auricupride (AuCu3), Mg at the Cu position, 1 out of 24 by PET-OMAD-S (machine-learned potential) => ΔE_sub -0.58 eV
Hf6Fe5Ni (space group Immm), neutral vacant Fe site (site 2 of 3), 24-atom host supercell, chemical potentials taken from the elemental phases by DFT-PBEsol => formation energy 1.08 eV
Ag2SbS3 (space group Imm2), (100)-oriented surface, thickness t = 9.2 Å by DFT-HSE06 => theoretical minimum direct band gap 2.039 eV
InAl3P2As2 (space group Cm), (010)-oriented surface, thickness t = 4.0 Å by DFT (LDA) => E_vac − E_VBM 5.86 eV
NiCuAl2 (space group Fm-3m) by DFT-PBEsol => formation energy from the elements -0.46 eV atom⁻¹
NbSn2 (space group I4/mcm) by SOGGA => electronic density of states near the Fermi level (within about 0.4 eV) 0.601 states/eV per atom
Mn2CoAl (space group F-43m), Pb at the Al position, 1 out of 8 by HSEsol (remark: doubtful: the moment doesn't fit the electron count, so bands are partly filled on this k-mesh) => theoretical energy gap between occupied and unoccupied states 0.000 eV, total magnetization of the cell 65.75 Bohr magnetons, maximum local spin moment 3.770 Bohr magnetons
MgPt3 (space group Cmmm), Ag at the Pt position (next to 4 Mg and 8 Pt), doped with 2.78% silver by DFT-r2SCAN => a 5.631 Å, b-axis length 7.616 Å, lattice parameter c 2.855 Å, average nearest-neighbor distance at the 12-coordinate dopant site 2.807 Å, atomic volume change ΔΩ/Ω_0 0.339 %
Cs2LaBiSe4 (space group P2/m) by LAK => mean atomic volume 36.7 A^3/atom
monoclinic zirconium oxide (space group P21/c) by MACE-MPA-0 (machine-learned potential) => mean atomic volume 12.3 A^3/atom [expt.: volume 11.74 Å³/atom (diffraction)]
Co2Ni2Cu3 (space group R-3m) by DFT-PBEsol => a 2.469 Å, lattice parameter c 42.84 Å
Ca5H5BrCl9 (space group P1), dopants far apart by DFT-r2SCAN (remark: doubtful: it includes the strain energy of another functional's geometry) => defect pairing energy (negative when pairing is favourable) -0.001 eV
Hf2Ti4In2C (space group I4/mmm) by DFT-r2SCAN => a 6.231 Å, lattice parameter c 8.147 Å, ρ 8.297 g/cc, avg. NN distance r_NN 2.340 Å, shortest interatomic distance 2.107 Å
IrRhZnGa (space group F-43m), (110) surface, 8.5 Å film by v2-sregTM (remark: doubtful) => electronic density of states near the Fermi level (within about 0.2 eV) 0.534 states/eV per atom
Ag8In (space group I4/mmm) by DFT-PBEsol => formation energy from the elements -0.03 eV atom⁻¹
IrSn4 (space group P4/nbm) by LAK => formation energy from the elements -0.03 eV atom⁻¹